Formula & Symmetry & Case & Theory & Result & observed \\
\hline
W₃Se₂Te₄ & No. 187 & - & r2SCAN+rVV10 & theoretical minimum vertical band gap 0.462 eV & - \\
Al₃N₂As & No. 36 & under biaxial strain of +2.25% in the (001) plane & GLLB-SC & theoretical minimum vertical band gap 3.592 eV & - \\
MgBi₂O₄ & No. 12 & at 1.5 gigapascals & optB88-vdW & theoretical minimum vertical band gap 2.249 eV & - \\
YSc2InN4 & P2/m & - & B3LYP & theoretical minimum vertical band gap 2.323 eV & - \\
C₆H₁₀S₂ & No. 14 & under biaxial strain of -1.5% in the (001) plane & HSE06+D3 & theoretical minimum vertical band gap 4.646 eV; harmonic mean of the directional hole effective masses 1.279 m_e & - \\
Y3Sc2In2N7 & I4/mmm & - & HSE06 hybrid DFT & theoretical minimum vertical band gap 1.371 eV & - \\
Mg₃SnSi₂O₈ & No. 12 & under biaxial strain of -1% in the (100) plane & HSE06 hybrid DFT & theoretical minimum vertical band gap 3.480 eV; E_strain 1.554 meV per atom; mean biaxial stress (tension positive) -1.947 GPa & - \\
CsRbH₂Cl₄ & No. 97 & at 1.5 gigapascals & DD-PBE0 & theoretical minimum vertical band gap 8.669 eV & - \\
C₈H₄N₂S₂ & No. 14 & at 4 gigapascals & HSE06+D3(BJ) & theoretical minimum vertical band gap 3.526 eV; harmonic mean of the directional hole effective masses 1.634 m_e & - \\
CsMgBiCl₆ & No. 149 & at 3 gigapascals & DD-RSH-CAM & theoretical minimum vertical band gap 6.194 eV; median optical transition energy E_med 11.65 eV & - \\
SbSe₂ & No. 12 & - & r2SCAN+D3(BJ) & theoretical minimum vertical band gap 0.990 eV & - \\
C₁₀H₆O₆ & No. 15 & at 1.5 gigapascals & PBEsol+D3(BJ) & theoretical minimum vertical band gap 2.269 eV & - \\
SiF4 & I-43m & - & HSE06+D3 & theoretical minimum vertical band gap 10.85 eV; VRH shear modulus G 3.70 GPa; modulus of elasticity (Hill average) 9.67 GPa; stiffness matrix element C11 9.89 GPa; stiffness matrix element C12 7.50 GPa; stiffness matrix element C44 7.52 GPa & - \\
PbMg₇S₆Se₂ & No. 156 & in the CdMg₇S₆Se₂ lattice & HSE06 hybrid DFT & theoretical minimum vertical band gap 2.669 eV; harmonic mean of the directional hole effective masses 3.361 m_e & - \\
Na₂AgCoCl₆ & No. 164 & - & HSE06 hybrid DFT & theoretical minimum vertical band gap 2.565 eV & - \\
GeP & No. 36 & in the SiP lattice & rev-vdW-DF2 & theoretical minimum vertical band gap 1.210 eV & unstrained GeP (C2/m): band gap = 0.9 eV \\
Sc₄N₂Te₃ & No. 62 & -3% strain applied along the [100] axis & GW (G0W0 from PBE) & theoretical minimum vertical band gap 2.088 eV & - \\
CsNa₂TaSe₃O & No. 8 & at 2 gigapascals & r2SCAN meta-GGA & theoretical minimum vertical band gap 3.065 eV & - \\
Cs₂CeCl₆ & No. 225 & - & PBEsol0 & theoretical minimum vertical band gap 4.362 eV & - \\
SrHOCl & P63mc & +0.75% biaxial strain in the (11-20) plane & mBJ & theoretical minimum vertical band gap 7.624 eV & - \\
C₆H₄F₄Br₂P₂ & No. 2 & at 3 gigapascals & HSE06+D3 & theoretical minimum vertical band gap 3.742 eV & - \\
BaZn₂O₃ & No. 71 & in the SrZn₂O₃ lattice & r2SCAN meta-GGA & theoretical minimum vertical band gap 2.715 eV & - \\
RbKCu₄Cl₄I₂ & No. 6 & +4.5% biaxial strain in (100), no Poisson relaxation & r2SCAN meta-GGA & theoretical minimum vertical band gap 2.345 eV & - \\
CO2 & R-3m & - & HSE06+D3 & theoretical minimum vertical band gap 9.074 eV; harmonic mean of the directional hole effective masses 3.158 m_e; VRH shear modulus G 3.48 GPa; modulus of elasticity (Hill average) 8.64 GPa; stiffness matrix element C11 12.22 GPa; stiffness matrix element C12 5.67 GPa & CO2 (solid, Pa-3): Young's modulus = 13.12 GPa (80 K) \\